monoclinic SnPtS2Se2 in Pm, monoclinic, atomically thin sheet, 3 layers by HSE06@PBE → calculated band gap 1.28 eV
beta-PbO in Pbcm by HSE06 → calculated band gap 2.86 eV; vs experimental value: band gap = 2.8 eV (massicot)
Al2SbAs in Pmn21 by r2SCAN → calculated band gap 1.15 eV
monoclinic TeSe in C2, monoclinic by rVV10 → calculated band gap 0.27 eV; vs experimental value: Se0.5Te0.5 (alloy, P3121): optical gap = 0.75 eV (approximate, nominal composition, optical absorption)
rhombohedral lanthanum aluminate in R-3c, rhombohedral by r²SCAN0 → calculated band gap 6.65 eV; vs experimental value: band gap = 5.6 eV (single crystal, optical measurement)
trigonal Ca2PbF6(10-10) surface in P-3m1, trigonal, 7.0 Å film by PBE0@PBE → calculated band gap 6.82 eV
Al4PAs2Sb in P3m1 by r2SCAN → calculated band gap 0.91 eV
CuAsS, slab cut parallel to the (001) plane, about 11 Å thick, with Bi for the outermost As by PBEsol → calculated band gap 0.00 eV